cubic LaH2, under biaxial strain of -0.5% in the (001) plane by DFT (PBE) -> atomic volume 15 A^3/atom [expt.: unstrained LaH2 (Fm-3m): volume = 15.17 Å³/atom (diffraction)]
NbC [P-6m2, no. 187] by PET-MAD-S 1.6 (machine-learned potential) -> atomic volume 12 A^3/atom [expt.: NbC (Fm-3m): volume = 11.16 Å³/atom (diffraction)]
AuIn2 [Fm-3m], +0.5% uniaxial strain along [001] by PBE+D3(BJ) -> atomic volume 24 A^3/atom [expt.: unstrained AuIn2 (Fm-3m): volume = 22.91 Å³/atom (diffraction)]
wurtzite InN [P63mc] by rSCAN -> atomic volume 16 A^3/atom [expt.: volume = 15.39 Å³/atom (diffraction)]
L12 ScAl3 [Pm-3m] by DFT (PBEsol) -> atomic volume 17 A^3/atom
zinc-blende InP [F-43m], at 2 GPa by DFT (PBEsol) -> atomic volume 25 A^3/atom [expt.: InP (F-43m) at ambient pressure: volume = 25.03 Å³/atom (diffraction)]
ordered Ta0.5Nb0.5N [P-6m2, no. 187], 2/2 superlattice by r2SCAN meta-GGA -> atomic volume 11 A^3/atom
Li [Im-3m, no. 229], body-centred cubic before optimization by MEAM (force field) -> atomic volume 22 A^3/atom [expt.: volume = 21.61 Å³/atom (293 K, diffraction)]